DFT results

Crystal & Space group & Case & Functional & Remark & Result & expt. \\
\hline
CoPtAl6 & R3m & - & SevenNet-0 (machine-learned potential) & - & bulk modulus 104 GPa & - \\
Fe5Co2Ni5 & C2/m & +1.12% shear strain between [010] and [001] & MACE-MPA-0 (machine-learned potential) & - & energy relative to the unstrained cell 0.534 meV/atom; shear stress 1.336 GPa & - \\
Y4Ag2ZnGa & R-3m & - & r2SCAN-L & - & density of states within about 0.2 eV of the Fermi level 0.751 states/eV per atom & - \\
Sn2ZnO2Cl2 & C2/m & - & DFT (r2SCAN) & - & hole mass (harmonic mean over directions) 0.928 m_e & - \\
TiAgSi2 & P4/nmm & - & OFR2 & - & volume 15.1 Å³/atom & - \\
NbWCo10 & P312 & - & DFT (PBEsol) & - & formation energy 0.02 eV/atom & - \\
C4H11NO2Te & Pmn2_1 & at 1.5 GPa & r2SCAN+D3(BJ) & without LO-TO splitting & highest zone-center phonon frequency 3379 cm-1 & - \\
TiOF2 & Cmmm & on the lattice of NbOF2 & DFT (r2SCAN) & - & shear modulus (Hill average) 62.18 GPa; Young's modulus (Hill average) 146.6 GPa; longitudinal speed of sound in a polycrystal 7.755 km/s; transverse speed of sound in a polycrystal 4.852 km/s; elastic Debye temperature 631.3 K & - \\
Rb2CaMgBi2 & P-4m2 & - & DFT (r2SCAN) & - & mean electron effective mass 0.12 m_e & - \\
Ag2MgSiTe4 & I-4 & - & PET-OMat-S (machine-learned potential) & - & lowest optical phonon at the zone centre (negative if imaginary) 28.66 cm⁻¹ & - \\
ordered Bi2Te1.5S1.5 & Cm & - & HSE06+D3(BJ) & - & calculated smallest direct gap 1.349 eV & Bi2Te1.5S1.5 (alloy, R-3m): band gap = 0.2 eV (ARPES at 10-80 K) \\
TaCo & Pm-3m & -3% biaxial strain in the (001) plane, other dimensions held & EAM (force field) & not the ground state & energy relative to the unstrained cell 25.95 meV/atom; mean in-plane stress, positive in tension -10.30 GPa & - \\
MgGe2O5 & P-1 & - & DFT (r2SCAN) & - & density 5.116 g/cm³; mean distance to the nearest neighbour 1.817 Å; lattice constant a 5.078 Å; lattice constant b 5.496 Å; lattice constant c 6.729 Å; mean distance from the Mg site to its 7 nearest neighbours 2.234 Å & - \\
SnSi6C3Ge4 & Cm & -0.75% uniaxial strain along [100] & DFT (r2SCAN) & - & calculated band gap 0.00 eV & - \\
PdInF6 & P-1 & +2.4% uniaxial strain along [100], other dimensions held & DFT (PBEsol) & doubtful: the average over energy may be far from the value at the Fermi level itself, and can even change the other way & density of states within about 0.2 eV of the Fermi level 0.559 states/eV per atom & - \\
Pd3Mg & I4/mmm & - & DFT-LDA & doubtful: it includes the strain energy of another functional's geometry & formation energy -0.44 eV/atom & - \\
Mg2CdSn3O6 & Cm & - & hybrid DFT (HSE06) & - & mean electron effective mass 0.29 m_e & - \\
Cd2ZnS2Se & I4mm & - & rSCAN & doubtful: it includes the strain energy of another functional's geometry & formation energy -0.62 eV/atom & - \\
BaCaRu2O6 & Pmn2_1 & at 2.5 GPa & DFT (r2SCAN) & - & volume 12.0 Å³/atom & - \\
Ni5Al7 & Amm2 & - & PBEsol+DMFT & - & calculated band gap 0.00 eV & - \\
HgRhF6 & R-3 & - & DFT-LDA & doubtful: it includes the strain energy of another functional's geometry & formation energy -1.78 eV/atom & - \\
nickeline (NiAs) & P6_3/mmc & +1.5% biaxial strain in the (0001) plane & DFT (PBEsol) & - & lowest optical phonon at the zone centre (negative if imaginary) 104.3 cm⁻¹ & - \\
Ruddlesden–Popper K3Cd2F7 & - & - & DD-RSH-CAM & - & onset of strong absorption (10 per μm) 11.33 eV; reflectance at 589 nm 2.023 %; refractive index at 589 nm 1.332; extinction coefficient at 589 nm 0.000; refractive index at 193 nm 1.368; extinction coefficient at 193 nm 0.000 & - \\
SnGeSSe3 & P3m1 & - & SCAN & doubtful: the gap is so narrow that the bands may be crossed or inverted & calculated smallest direct gap 0.570 eV & - \\